Computed values

HfSi4C5 (space group I-4), on the lattice of GeSi4C5
functional: HSE06@PBE
computed band gap: 2.54 eV

TiSiN$_{2}$O (space group Cc), +1% axial strain in the [001] direction
functional: PBEsol
computed band gap: 2.50 eV

Ta$_{2}$Nb$_{3}$C$_{2}$N$_{3}$ (space group Amm2)
functional: rev-vdW-DF2
computed band gap: 0.00 eV

W2N (space group P-31m), on the lattice of Ta2N
functional: PW91
computed band gap: 0.00 eV

Ge2SbGaTe5 (space group P3m1), +2.4% biaxial strain in the (0001) plane, other dimensions held
functional: LDA
computed band gap: 0.00 eV

HgSnNAs (space group P3m1)
functional: PBE
computed band gap: 0.00 eV

AlB7As8 (space group Pmm2)
functional: HSE03
computed band gap: 0.83 eV

K$_{5}$NaS$_{3}$ (space group P$\bar{6}$2m)
functional: HSE06@PBE
computed band gap: 2.34 eV

TaW$_{2}$MoS$_{8}$ (space group P$\bar{6}$m2), +1% isotropic strain within the (0001) plane
functional: LDA
computed band gap: 0.00 eV

ZnZrO3 (space group R3c)
functional: PBE+U
computed band gap: 4.04 eV

KLaCrO4 (space group Cmmm), no spin
functional: PBEsol
computed band gap: 0.00 eV

4H-SiC (space group P63mc), +0.5% uniaxial strain along [0001]
functional: GFN1-xTB (tight binding)
computed band gap: 2.39 eV
experimental value: unstrained SiC (4H, P63mc): band gap = 3.26 eV (indirect)

Li$_{2}$TiO$_{3}$ (space group C2/c), constrained to the Li$_{2}$ZrO$_{3}$ lattice
functional: HSE06
computed band gap: 3.67 eV

BaCaHf2O6 (space group P4/mmm)
functional: HSE06@PBE
computed band gap: 5.46 eV

AlB$_{5}$N$_{6}$ (space group P$\bar{6}$2m), +3% axial strain in the [1$\bar{1}$00] direction
functional: HSE06@PBE
computed band gap: 5.10 eV

AlH3 (space group R-3c), +1% uniaxial strain along [0001]
functional: GW (G0W0 from PBE)
computed band gap: 4.17 eV
experimental value: unstrained AlH3 (R-3c): optical gap = 3.72 eV (powder, UV-vis diffuse reflectance absorption edge)